DFT results

formula	symmetry	case	theory	cell volume per atom [A^3/atom]	observed
Mg4TeO7	#216	biaxially strained by -2.4% in the (001) plane	PET-OMat-S (machine-learned potential)	13.4	-
CsSbP2O8	#147	+0.8% strain applied along the [0001] axis	optB88-vdW	15.8	unstrained CsSbP2O8 (P-3): volume = 15.50 Å³/atom (293 K, diffraction)
SrH2	Fm-3m	-	DFT-PBE	16.9	SrH2 (Pnma): volume = 14.93 Å³/atom (293 K, diffraction)
β-Cu2HgI4	-	-2.4% strain applied along the [110] axis	DFT-PBE	34.5	unstrained Cu2HgI4 (I-42m): volume = 32.45 Å³/atom (diffraction)
PbTiO3	P4mm	-	DFT-PBEsol	12.6	volume = 12.63 Å³/atom (diffraction)
InCuSc2O4	#187	-	DFT (LDA)	12.9	-
InAlSb2	P-4m2	-	PET-OMat-S (machine-learned potential)	33.2	-
zinc-blende LiCl	-	-	PET-OMAD-S (machine-learned potential)	20.1	LiCl (Fm-3m): volume = 17.00 Å³/atom (diffraction)